First-principles data

[HISS+SOC] trigonal Hf2CN4 (space group P-3m1), (10-11) face, d_slab = 14.2 Å: computed energy band gap = 4.26 eV
[DFT-LDA] monoclinic InGaBP3 (space group Cm), (010) face, d_slab = 7.3 Å: computed energy band gap = 0.68 eV
[r2SCAN+D3(BJ)-ATM] orthorhombic Ag2ClF2 (space group Fddd): computed energy band gap = 0.00 eV
[HSE06 hybrid DFT] tetragonal InSnBi intermetallic (space group I4mm), (100) face, d_slab = 7.2 Å: computed energy band gap = 0.00 eV
[HSE12s] trigonal BaMnP2Se8 (space group P-3), (11-20) face, d_slab = 9.1 Å (remark: doubtful): computed energy band gap = 0.20 eV
[HSE06 hybrid DFT] tetragonal TiPtAu intermetallic (space group I4mm), (110) face, d_slab = 11.8 Å: computed energy band gap = 0.00 eV
[vdW-DF-cx] hexagonal Hf3RhAu2Al3 intermetallic (space group P-62m): computed energy band gap = 0.00 eV
[HSE06 hybrid DFT] monoclinic RbCl2F (space group Cm), (010) face, d_slab = 9.2 Å: computed energy band gap = 4.34 eV
[HSEsol] tetragonal PtNi8 intermetallic (space group I4/mmm), (100) face, d_slab = 15.0 Å: computed energy band gap = 0.00 eV
[HSE06 hybrid DFT] triclinic Sc2HfZr2Co2 intermetallic (space group P1): computed energy band gap = 0.00 eV
[r2SCAN+rVV10] cubic barium calcium tungsten oxide Ba2CaWO6 (space group Fm-3m): computed energy band gap = 3.27 eV; vs lab value: Ba2CaWO6 (I4/m): optical gap = 3.6 eV (at room temperature, from the onset of optical absorption)
[HSE06 hybrid DFT] rhombohedral SrLaTeSe (space group R3m), (11-20) face, d_slab = 4.4 Å: computed energy band gap = 0.00 eV
[HSE06 hybrid DFT] trigonal Fr4K2I5Cl (space group P-3m1): computed energy band gap = 4.55 eV
[HISS] trigonal Ta2TiSiC4 (space group P3m1), (11-20) face, d_slab = 8.2 Å: computed energy band gap = 0.00 eV
[r2SCAN meta-GGA] CaSn2Te3 (space group Immm): computed energy band gap = 0.77 eV
[HSE06 hybrid DFT] tetragonal Ti4NbCN4 (space group I4/mmm), (001) face, d_slab = 10.6 Å: computed energy band gap = 0.00 eV